Computed values

[PBE] TaNbO5 [Pm], +0.75% uniaxial strain along [001] (remark: doubtful: the cell's symmetry or starting geometry may have kept it from a lower structure): volume = 14 Å³ per atom
[revTPSS] orthorhombic LiCr3O8 [Pnnm], spins ferromagnetic: calculated band gap = 0.9 eV
[PET-MAD-S 1.6 (machine-learned potential)] rhombohedral Si4GeSn3 [R3m], +1.6% biaxial strain in the (0001) plane, other dimensions held: energy relative to the unstrained cell = 5.420 meV/atom, mean in-plane stress, positive in tension = 2.061 GPa
[PBEsol] rhombohedral ScIn2GaO6 [R3], -1% uniaxial strain along [1-100] (remark: doubtful): hole mass (harmonic mean over directions) = 1.967 m_e
[PBEsol] cubic GeOSe [P213], on the lattice of ZrOSe (remark: doubtful): density of states within about 0.4 eV of the Fermi level = 0.188 states/eV per atom
[PET-OMat-S (machine-learned potential)] hexagonal TaV4N5 [P-6m2]: elastic constant C44 = 208.0 GPa
[PBE+D3(BJ)] trigonal LaAl2Ge2 [P-3m1]: density of states within about 0.2 eV of the Fermi level = 0.350 states/eV per atom
[MS2] B82 Ni2In: calculated band gap = 0.0 eV
[r2SCAN] monoclinic Al6P5As [Cm]: density = 2.598 g/cm³, mean distance to the nearest neighbour = 2.374 Å, lattice constant a = 16.96 Å, lattice constant b = 3.894 Å, lattice constant c = 7.787 Å, β of the conventional cell = 103.3 °
[PBEsol] rock-salt CrN (remark: not the ground state): elastic constant C12 = 105.8 GPa, elastic constant C44 = 68.91 GPa, largest spin moment on one atom = 1.737 μB, Poisson's ratio (Hill average) = 0.303, longitudinal speed of sound in a polycrystal = 7.363 km/s, transverse speed of sound in a polycrystal = 3.917 km/s; vs experiment: ordered moment 2.4 μB (for Cr, in the orthorhombic phase below the Néel point, by neutron diffraction); CrN (Fm-3m): Poisson's ratio 0.22 (film)
[PBEsol] rhombohedral MgZnO2 [R-3m], +2% uniaxial strain along [1-100], other dimensions held: mean distance to the nearest neighbour = 2.120 Å, shortest distance from O to its first shell of neighbours = 2.111 Å, longest distance from O to its first shell of neighbours = 2.171 Å
[SCAN] CrMn5GaGe [Amm2] (remark: doubtful: it includes the strain energy of another functional's geometry): formation energy = 0.0 eV per atom
[PBE+D3(BJ)] hexagonal Ga2NP [P-6m2]: volume = 19 Å³ per atom
[PBEsol] cubic NiPbC [F-43m]: lowest optical phonon at the zone centre (negative if imaginary) = -164.7 cm⁻¹
[PET-MAD-S 1.6 (machine-learned potential)] orthorhombic Y3AlN4 [Cmmm], Cmmm order: volume = 13 Å³ per atom
[PBEsol] CoPd2Si6 [Immm], at 2.5 GPa: volume = 14 Å³ per atom
[MS2] tetragonal BaSrOSe [P4/mmm]: calculated band gap = 2.0 eV
[r2SCAN] cubic YMn4Co3O12 [Im-3]: largest spin moment on one atom = 3.400 μB
[WC] tetragonal Ag4HfS4 [I-42m]: calculated band gap = 0.9 eV
[PBEsol] B2 CoFe (remark: doubtful): mean Fermi velocity = 3.600 10⁵ m/s
[r2SCAN] SmAgGa3 [I-4m2]: volume = 20 Å³ per atom
[r2SCAN] rhombohedral Ti5C2N3 [R-3m], on the lattice of Zr5C2N3: mean distance to the nearest neighbour = 2.293 Å, mean distance from the Ti site to its 6 nearest neighbours = 2.321 Å
[GFN1-xTB (tight binding)] orthorhombic Ga2Al2SbAs3 [Fmm2]: volume = 24 Å³ per atom
[PET-OMat-S (machine-learned potential)] monoclinic LaTaO4 [P2/c], +1% uniaxial strain along [001], other dimensions held: energy relative to the unstrained cell = 1.062 meV/atom, uniaxial stress, positive in tension = 2.420 GPa
[revTPSS] tetragonal In2ScAlO6 [P4/mmm]: density of states within about 0.2 eV of the Fermi level = 0.321 states/eV per atom
[PBE+D3(BJ)] rhombohedral GaAlSb2 [R3m] (remark: doubtful: the result may have an error that comes from the set-up or the analysis): hole mass (harmonic mean over directions) = 0.277 m_e
[PBE+D3(BJ)] trigonal TiSn2S6 [P-3m1], +1.6% biaxial strain in the (0001) plane: hole mass (harmonic mean over directions) = 0.855 m_e, energy relative to the unstrained cell = 4.915 meV/atom, mean in-plane stress, positive in tension = 2.359 GPa
[MACE-MPA-0 (machine-learned potential)] NbMoCSi [P3m1]: shear modulus (Hill average) = 66.50 GPa, Young's modulus (Hill average) = 180.6 GPa, elastic constant C11 = 300.1 GPa, elastic constant C12 = 162.8 GPa, elastic constant C13 = 180.8 GPa, elastic constant C33 = 261.0 GPa
[optB88-vdW] PF5 [P63/mmc], on the lattice of AsF5: electron effective mass = 1.13 electron masses
[PBEsol] 2H-AlP, at 2 GPa: lowest optical phonon at the zone centre (negative if imaginary) = 93.64 cm⁻¹, mean electronic relative permittivity = 8.396, long-wavelength refractive index (mean over directions) = 2.898, birefringence (extraordinary less ordinary index) = 0.065; vs experiment: AlP (F-43m) at ambient pressure: electronic permittivity 7.54; AlP (zincblende, F-43m) at ambient pressure: refractive index 2.85 (approximate, visible range)
[rSCAN] tetragonal IrCo2Cu2Al10 [P4mm], +3% biaxial strain in the (001) plane: density of states within about 0.4 eV of the Fermi level = 0.401 states/eV per atom
[LDA (VWN)] cubic Ti3Mo [Fm-3m]: density of states within about 0.2 eV of the Fermi level = 2.204 states/eV per atom, mean Fermi velocity = 2.863 10⁵ m/s, largest spin moment on one atom = 0.000 μB